MnV₂LiNa₄H₁₂ in P4/mmm
functional: r2SCAN+rVV10
ΔH_f: -0.22 eV atom⁻¹

Bi₂Se₃ in Pnnm
functional: r2SCAN+rVV10
bulk modulus K: 32 GPa
lab value: Bi2Se3 (R-3m): bulk modulus 32.9 GPa (powder, equation-of-state fit)

RuO₃ in Pm3̄m
functional: r2SCAN+rVV10
crystallographic density D_x: 4.85 g/cm3
energy relative to competing phases: 201 meV/atom
E_coh: 4.56 eV atom⁻¹
N(E_F): 0.45 per eV per atom

CuSr₄O₅ in Immm
functional: HSE06 hybrid DFT
maximum local moment m_max: 0.64 μB
saturation magnetisation μ_0M_s: 0.00 T

N₂H₈Rb₃Al₄TaF₂₂ in P1, start: r²SCAN
functional: derived from DFT (r2SCAN)
E_g (r2SCAN starting point of G0W0): 4.98 eV

RuMnSrO₅ in C2
functional: r2SCAN meta-GGA
crystallographic density D_x: 5.24 g/cm3
energy relative to competing phases: 220 meV/atom
E_coh: 5.06 eV atom⁻¹

ScPd2Bi in I4/mmm
functional: r2SCAN+rVV10
crystallographic density D_x: 10.50 g/cm3
E_coh: 4.62 eV atom⁻¹
N(E_F): 0.172 per eV per atom

Ac₂Ge₃ in I4̄2d
functional: r2SCAN meta-GGA
ΔH_f: -0.75 eV atom⁻¹

Y₅C₃P in C2/m
functional: r2SCAN meta-GGA
magnetization M: 0.00 Bohr magnetons per atom

Sc₂GeSe₅ in P1̄
functional: r2SCAN meta-GGA
magnetization M: 0.00 Bohr magnetons per atom

Cr₂La₂B₃ in R3̄m
functional: r2SCAN meta-GGA
mean atomic volume: 16.9 Å³/atom

Al₂MgO₄ in P4₁22, no spin
functional: HSE06 hybrid DFT
theoretical band gap: 7.09 eV

Co₃VY in Pmmn, no spin
functional: r2SCAN meta-GGA
theoretical band gap: 0.00 eV

Y2CoTi2N5 in Cmcm
functional: r2SCAN meta-GGA
crystallographic density D_x: 5.79 g/cm3
energy relative to competing phases: 91 meV/atom
E_coh: 6.13 eV atom⁻¹
N(E_F): 0.19 per eV per atom

Ru₂BaO₆ in P3̄1m
functional: HSE06 hybrid DFT
maximum local moment m_max: 1.54 μB
saturation magnetisation μ_0M_s: 0.00 T
min(E_non-FM) − E_FM: -168 meV per magnetic atom

Bi₄Zn₃NiSc in P1
functional: r2SCAN+rVV10
crystallographic density D_x: 8.96 g/cm3
energy relative to competing phases: 67 meV/atom
E_coh: 2.92 eV atom⁻¹
N(E_F): 0.27 per eV per atom

Fe₄HfAs₂ in P4₂/mnm
functional: r2SCAN meta-GGA
ΔH_f: -0.28 eV atom⁻¹

GaFe in P6₃/mmc
functional: the learned potential PET-OMATPES, at its own relaxed structure and not DFT's
equilibrium volume predicted by a machine-learned interatomic potential: 14.88 Å³/atom
ML-potential energy of formation for structures optimised with the same potential: -0.038 eV atom⁻¹
machine-learned force field energy above the hull of competing phases at MLFF-optimised geometries: 82 meV/atom
lab value: GaFe (R-3m): volume 13.33 Å³/atom (diffraction)

TiZr₂N₄ in P2₁/m
functional: r2SCAN meta-GGA
magnetization M: 0.00 Bohr magnetons per atom

ordered CrSe₀.₅S₀.₅ in P6̄m2
functional: r2SCAN meta-GGA
shear elastic modulus: 23 GPa
Young's modulus of elasticity: 63 GPa

Ca₂SBr₂ in Pnma
functional: r2SCAN+rVV10
bulk modulus K: 36 GPa

TaMg₂O₄ in P1, no spin
functional: r2SCAN meta-GGA
crystallographic density D_x: 6.17 g/cm3
E_coh: 6.16 eV atom⁻¹

FeMnCeB₆(110) slab in Imm2
functional: r2SCAN meta-GGA
electron work function: 3.44 eV

Ba₃SiSe₅(112) slab in I4/mcm
functional: r2SCAN meta-GGA
surface energy σ: 0.47 J/m2